Simulation summary

With r2SCAN meta-GGA, we obtain for BaF6Te (Pm) an atomic volume of 16.2 Å³ per atom. As measured, BaF6Te (Fdd2) has a volume of 16.11 Å³/atom (diffraction).
Calculations on Ba2F2MnSb2Zn (P-4m2) with r2SCAN meta-GGA yield an atomic volume of 24.4 Å³ per atom.
With r²SCAN+U, we obtain for CoTiO3 (cobalt titanium trioxide) (R-3) an atomic volume of 10.3 Å³ per atom. In the lab, CoTiO3 (R-3) shows a volume of 10.27 Å³/atom (diffraction).
With r²SCAN+rVV10, we obtain for AsCa3N (P6_3/mmc) an atomic volume of 21.7 Å³ per atom. Experimentally, AsCa3N (Pnma) has a volume of 21.54 Å³/atom (diffraction).
With r2SCAN meta-GGA, we obtain for Ti3Al (trititanium aluminide) (P6_3/mmc) an atomic volume of 16.6 Å³ per atom. When it is measured, the volume is 16.72 Å³/atom (300 K, diffraction).
With r²SCAN+D4, we obtain for LaSBr (lanthanum sulfobromide) (P4/nmm) an atomic volume of 29.2 Å³ per atom.
With r2SCAN meta-GGA, we obtain for half-Heusler AlLiSi an atomic volume of 17.2 Å³ per atom. In experiments on it, the volume is 17.38 Å³/atom (diffraction).
Calculations on As2CaW (P6_3/mmc) with r2SCAN meta-GGA yield an atomic volume of 20.1 Å³ per atom.
Calculations on CoFeO4 (Cmmm) with r2SCAN meta-GGA yield an atomic volume of 8.7 Å³ per atom.
Calculations on LiRuSbZn (F-43m) with r²SCAN+rVV10 yield an atomic volume of 15.2 Å³ per atom.
With r2SCAN meta-GGA, we obtain for Ag3Li3Pb2 (R3m) an atomic volume of 19.1 Å³ per atom.
Calculations on LiGe2N3 (Imm2) with r²SCAN+rVV10 yield an atomic volume of 10.9 Å³ per atom.
With r2SCAN meta-GGA, we obtain for BeCu2GeS4 (I-42m) an atomic volume of 17.1 Å³ per atom.
Calculations on CaCs2O7Ta2 (R-3m) with HSE06 hybrid DFT yield an atomic volume of 23.1 Å³ per atom.
Calculations on InLaMo2O8 (P4/nnc) with r2SCAN meta-GGA yield an atomic volume of 16.1 Å³ per atom.
Calculations on alpha-TiNBr (Pmmn) with rev-vdW-DF2 yield an atomic volume of 18.3 Å³ per atom. Experimentally, TiNBr (Pmmn) has a volume of 18.26 Å³/atom (diffraction).
With r2SCAN meta-GGA, we obtain for NiSiTh (P6_3/mmc) an atomic volume of 19.4 Å³ per atom.
Calculations on AuS2Sb (P2_1) with r²SCAN+rVV10 yield an atomic volume of 25.8 Å³ per atom.
Calculations on Al2LaSi2 (P-3m1) with r2SCAN meta-GGA yield an atomic volume of 21.8 Å³ per atom.
Calculations on I3La3Ru (P2_1/m) with HSE06+D3 yield an atomic volume of 34.2 Å³ per atom. When I3La3Ru (P21/m) is measured, the volume is 36.19 Å³/atom (293 K, diffraction).
Calculations on CaS2Sn (I4_1/amd) with vdW-DF3-opt2 yield an atomic volume of 23.7 Å³ per atom.
With r2SCAN meta-GGA, we obtain for Nd2CuO4-type La2O4Pd an atomic volume of 14.8 Å³ per atom. In experiments on La2O4Pd (I4/mmm), the volume is 14.82 Å³/atom (diffraction).
With r²SCAN+rVV10, we obtain for Li2MnZr2I12 (P312) an atomic volume of 34.3 Å³ per atom.
Calculations on Ir15Li2Mo3 (Cmcm) (spin-paired calculation) with r2SCAN meta-GGA yield an atomic volume of 14.1 Å³ per atom.